{"formula": "Sc2AsPO8", "sg": "I-4m2", "xc": "HSEsol", "computed band-gap energy [eV]": 6.00}
{"formula": "GeBi3SbTe7", "sg": "P3m1", "case": "neutral native Te interstitial (Te_i), 36 atoms/cell", "xc": "r2SCAN+rVV10", "computed largest energy gap near the Fermi level [eV]": 0.514, "computed energy separation between the highest filled and lowest empty states [eV]": 0.514}
{"formula": "PtPdGeSi", "sg": "Pm", "case": "Ga substituting for Ge (site 2 of 2), 25% Ga", "xc": "DFT-PBEsol", "mean density of states in a window of roughly ±0.4 eV centred on E_F [states/eV per atom]": 0.251}
{"formula": "(110)-oriented NbTa2C3 surface", "sg": "I4/mmm", "case": "8.9 Å slab", "xc": "PW91", "work function φ [eV]": 3.43}
{"formula": "Re2RuPtSi2", "sg": "Pmn21", "case": "(100) surface, 3.9 Å film", "xc": "DFT-PBEsol", "work function φ [eV]": 4.81}
{"formula": "AlB3P2As2", "sg": "R3m", "xc": "DFT-PBEsol", "remark": "doubtful: it includes the strain energy of another functional's geometry", "formation enthalpy [eV/atom]": -0.12}
{"formula": "rock-salt thorium mononitride", "case": "S replacing N (SN), site fraction 1/16", "xc": "PBEsol+SOC", "mean density of states in a window of roughly ±0.4 eV centred on E_F [states/eV per atom]": 0.448}
{"formula": "(001)-oriented β-bismuth oxide surface", "case": "11.1 Å slab", "xc": "DFT-PBEsol", "CBM depth below vacuum [eV]": 4.82}
{"formula": "molybdenum mononitride", "sg": "P63/mmc", "case": "Sb replacing Mo (SbMo) (site 2 of 2), site fraction 1/16", "xc": "DFT (LDA)", "energy of substitution [eV]": 4.70}
{"formula": "wurtzite AlSb", "sg": "P63mc", "case": "(11-20) surface, 13.0 Å film", "experiment": "AlSb (zincblende, F-43m): electron affinity = 3.65 eV", "xc": "DFT-PBEsol", "CBM depth below vacuum [eV]": 3.95}
{"formula": "BiSbSe2Te", "case": "neutral vacant Sb site (VSb) in a sheet, 20 atoms/cell", "xc": "DFT-PBE", "remark": "doubtful", "work function φ [eV]": 5.52}
{"formula": "TaLi2PO6", "sg": "R3", "xc": "DFT-PBEsol", "a-axis lattice constant [angstrom]": 4.914, "c [angstrom]": 12.72}
{"formula": "Li2TaNbO6", "sg": "Amm2", "case": "(010) surface, 13.3 Å film", "xc": "DFT-PBE", "computed band-gap energy [eV]": 3.32}
{"formula": "RhMnLiO4", "sg": "Imma", "case": "neutral vacant Mn site (VMn), 28-atom supercell, referenced to the pure elements", "xc": "DFT-PBEsol", "formation energy [eV]": 5.66}
{"formula": "BiTeCl", "sg": "P63mc", "case": "sheet, 4 layers", "experiment": "BiTeCl (P63mc): work function = 6.2 eV ((001) face, 300 K, secondary photoelectron cutoff)", "xc": "DFT-r2SCAN", "remark": "doubtful", "work function φ [eV]": 3.90}
{"formula": "Sb4Se3Te3", "sg": "P1", "case": "As replacing Te (AsTe) (site 3 of 3), site fraction 1/9", "xc": "PBE+D3(BJ)", "a-axis lattice constant [angstrom]": 4.114, "cell parameter along the b axis [angstrom]": 7.121, "c [angstrom]": 9.906, "⟨d⟩ from the doped site to its 6 NNs [angstrom]": 2.927, "volume change per atom [%]": -2.347}
{"formula": "(010)-oriented ZrHfSi2 surface", "sg": "P21/m", "case": "7.6 Å slab", "xc": "DFT-PBE", "mean density of states in a window of roughly ±0.2 eV centred on E_F [states/eV per atom]": 0.479}
{"formula": "lanthanum chloride", "sg": "P-3", "case": "S replacing Cl (SCl), site fraction 1/18", "xc": "DFT-PBE", "a-axis lattice constant [angstrom]": 7.631, "c [angstrom]": 4.381, "⟨d⟩ from the doped site to its 11 NNs [angstrom]": 3.301, "volume change per atom [%]": 0.610}
{"formula": "CoPdSi2", "sg": "P21", "case": "(100) surface, 9.2 Å film", "xc": "DFT-r2SCAN", "work function φ [eV]": 4.65}
{"formula": "GaRhLi2", "sg": "F-43m", "experiment": "volume = 13.72 Å³/atom (diffraction)", "xc": "MACE-MPA-0 (machine-learned potential)", "mean atomic volume [Å³ per atom]": 13.6}
{"formula": "RuNiAl2", "sg": "P4/mmm", "case": "Ir substituting for Ru, 1 in 8", "xc": "DFT-PBE", "mean density of states in a window of roughly ±0.4 eV centred on E_F [states/eV per atom]": 0.340}
{"formula": "TiHfS2Se2", "sg": "P3m1", "case": "As replacing S (AsS) (next to 3 Hf), site fraction 1/8", "xc": "DFT-r2SCAN", "computed energy separation between the highest filled and lowest empty states [eV]": 0.000}
{"formula": "(110)-oriented zinc-blende aluminum arsenide surface", "sg": "F-43m", "case": "6.1 Å slab", "experiment": "AlAs (F-43m): ionisation energy = 6 eV", "xc": "PBE0@PBE", "valence band maximum below the vacuum level [eV]": 6.13}
{"formula": "MnFeNi2", "sg": "P4/mmm", "xc": "MEAM (force field)", "remark": "doubtful: it relaxed to a cell whose proportions differ from the given one's by over 8%; without LO-TO splitting", "highest-frequency Γ mode without LO–TO splitting [cm⁻¹]": 267}